Calculated properties

formula, space group, case, functional, remark, formation energy per atom [eV per atom], experiment
Ta5Sb3As, "Cm, No. 8", -, PBEsol, -, -0.29, -
monoclinic indium(II) selenide, "C2/m, No. 12", -, PBE+D3(BJ), -, -0.49, InSe (R3m): formation enthalpy = -118 kJ/mol (at 298 K)
potassium chloropalladite (K2PdCl4), "P4/mmm, No. 123", -, PET-MAD-S 1.6 (machine-learned potential), -, -1.64, formation enthalpy = -1.621 eV/atom (298.15 K)
tetragonal yttrium oxide chloride, "P4/nmm, No. 129", -, r2SCAN, doubtful: it includes the strain energy of another functional's geometry, -3.45, "formation enthalpy = -1020 kJ/mol (powder, 298 K, oxide melt drop solution calorimetry)"
WMoSe3Te, "C2/m, No. 12", -, PBE+D3(BJ), -, -0.50, -
MnWSi2, "Amm2, No. 38", -, PBEsol, -, -0.13, -
claudetite I (arsenious oxide), -, -, MACE-MPA-0+D3(BJ) (machine-learned potential), -, -1.36, "formation enthalpy = -1309.6 kJ/mol for As4O6 (monoclinic, 298 K)"
HfZr2TiS8, -, atomically thin sheet, SevenNet-0 (machine-learned potential), -, -1.45, -